Simulation summary

ZrSiC₂ [P6₃mc], -2.25% axial strain in the [0001] direction by GW (G0W0 from PBEsol) → computed minimum direct energy gap 1.233 eV
Ta₄MoS₁₀, sheet, biaxially strained in plane by +1.6% by PBE → work function φ 5.93 eV
Cs₄HfSnCl₁₂ [R3̄m], biaxial ε_∥ = -1.5%, (101̄0) plane by PBEsol → volume per atom 30.1 Å³ per atom
Ti₃O₅ [C2/m] by GFN1-xTB (tight binding) → computed E_g 0.00 eV [observed: band gap 0.14 eV]